Simulation summary

formula  symmetry  case  theory  remark  result  experimental value
Ga2GeS6Sn  Fdd2  on the r2SCAN+rVV10 structure  DD-RSH-CAM with spin-orbit coupling  -  calculated direct band gap 2.63 eV  -
tetragonal BaMoO4  -  -  r²SCAN+D4, under hydrostatic pressure  -  K0 65 GPa  bulk modulus 56 GPa (scheelite, high-pressure synchrotron powder X-ray diffraction)
rutile-type CoF2  -  -  DFT (PBE)  -  isotropic modulus of rigidity 31.3 GPa; isotropic Young's modulus 85.2 GPa; ν (polycrystalline) 0.360; stiffness matrix element C11 113 GPa; stiffness matrix element C12 94.8 GPa; stiffness matrix element C13 82.6 GPa  shear modulus 39.22 GPa (rutile, 298 K, Hill average from single-crystal elastic constants, resonance), Poisson's ratio 0.347 (rutile, 298 K, Hill average from single-crystal elastic constants, ultrasonic pulse)
Ba2CuO6Te  C2/m  -  HSEsol  in its own antiferromagnetic order  net magnetization 0.00 Bohr magnetons per atom  -
B2CNi2Y  I4/mmm  -  DFT (PBE)  -  ΔEf -0.52 eV atom⁻¹  -
rock-salt EuTe  Fm-3m  -  B3LYP  -  lattice parameter a 6.737 Å  a = 6.598 Å (298.15 K)
Pb3(B3O7)(NO3)  Pnma  -  r²SCAN+D3  -  calculated band gap Eg 3.49 eV  -
trigonal Ge2Sr  -  -  AM05  -  ΔEf -0.50 eV atom⁻¹  -
AuGeY  P63mc  -  r2SCAN meta-GGA  -  longitudinal sound velocity 4.19 km/s  -
beta-PbO2  P42/mnm  -  DFT-LDA  -  lattice parameter a 4.936 Å; unit-cell parameter c 3.390 Å  a = 4.98, c = 3.4 Å (rutile type, X-ray diffraction)
KV4O10  Cmcm  -  PBE0  -  lattice parameter a 3.618 Å; lattice parameter b 11.477 Å; unit-cell parameter c 19.357 Å  a = 3.678, b = 11.612, c = 18.633 Å (diffraction, on the paper's own axes)
Ba3P4S16Tb2  Pbcn  on the r2SCAN structure  G₀W₀@HSE06  4f levels left out  calculated direct band gap 4.35 eV  -
BrNaO3  P213  -  LAK  -  longitudinal sound velocity 4.40 km/s; transverse speed of sound 2.45 km/s; Debye characteristic temperature 332 K  longitudinal speed of sound 3.954 km/s (cubic, single crystal, 298 K, Hill average of single-crystal constants, adiabatic, ultrasonic pulse), transverse speed of sound 2.236 km/s (cubic, single crystal, 300 K, Hill average of single-crystal constants, adiabatic, ultrasonic pulse), Debye temperature 300 K (300 K, from elastic constants, Hill average from single-crystal elastic constants, ultrasonic pulse)
Ba3Zr2S7  P42/mnm  -  DFT (PBEsol)  -  lattice parameter a 7.052 Å; unit-cell parameter c 25.036 Å  a = 7.056, c = 25.371 Å (153 K, diffraction)
C15 PrPt2  -  -  BLYP  -  ΔEf -1.06 eV atom⁻¹  -
AlB2-type B2Y  -  -  BEEF-vdW  -  average volume per atom 12.1 Å³ per atom  volume 11.98 Å³/atom (diffraction)
alpha-quartz-type GaAsO4  P3121  -  LAK, Reuss's bound, as under hydrostatic pressure  -  K0 37 GPa  -
half-Heusler BiGdPd  -  -  PBE+D3  -  stiffness matrix element C33 137 GPa; stiffness matrix element C44 38.9 GPa; stiffness matrix element C66 38.9 GPa  -
Ba2O15P5Rb  Pc  -  RPBE  -  ΔEf -2.32 eV atom⁻¹  -
alpha-NiS  -  -  PBE0  -  stiffness matrix element C33 186 GPa; stiffness matrix element C44 46.3 GPa; stiffness matrix element C66 56.0 GPa  -
PbHfO3  Pbam  -  LAK  -  isotropic modulus of rigidity 80.5 GPa; isotropic Young's modulus 201 GPa; ν (polycrystalline) 0.250; stiffness matrix element C11 205 GPa; stiffness matrix element C12 82.3 GPa; stiffness matrix element C13 66.6 GPa  -
AlF6Na3  P21/c  -  r2SCAN meta-GGA  of the electrons alone, at long wavelengths  refractive index 1.36; birefringence 0.00150  refractive index 1.35 (at 5000 nm), size of the birefringence 0.001 (cryolite, monoclinic, at 589 nm, maximum birefringence)
Cu3K3S7Th2  Cmcm  on the r2SCAN structure  DD-RSH-CAM with spin-orbit coupling  -  calculated direct band gap 3.11 eV  optical gap 2.49 eV (at an unstated temperature, by optical spectroscopy)
Ni2B  I4/mcm  -  RPBE  -  lattice parameter a 5.010 Å; unit-cell parameter c 4.300 Å  a = 4.99 Å
sursassite Al3H3Mn2O14Si3  -  -  B3LYP  in its own antiferromagnetic order  net magnetization 0.00 Bohr magnetons per atom  -
B2 ClCs  -  -  DFT (PBEsol)  -  lattice parameter a 4.069 Å  a = 4.11 Å (ClCs type, form stable below 445 C)
BiITe  P3m1  -  PBE+D3  without LO-TO splitting  highest optical phonon frequency at Γ 151 cm⁻¹  highest zone-centre phonon 150 cm⁻¹ (trigonal layered ambient-pressure phase, single crystal, polarised Raman spectroscopy)
IKO4  I41/a  -  r²SCAN+rVV10  -  static k value 5.7  static permittivity 5.09 (scheelite structure, polycrystal, 298 K)
MgAl2O4 spinel  Fd-3m  -  RPBE  -  ΔEf -2.77 eV atom⁻¹  formation enthalpy -2299.9 kJ/mol (spinel)
Laves phase Bi2Cs  -  -  HSE06+D3  -  lattice parameter a 9.501 Å  a = 9.76 Å (C15 Cu2Mg type)
calcite-type BGaO3  -  -  BLYP  -  average volume per atom 9.2 Å³ per atom  volume 8.53 Å³/atom (100 K, diffraction)
A15 V3Si  Pm-3n  -  PBE+D3  -  spin moment per V atom 0.00 Bohr magnetons  -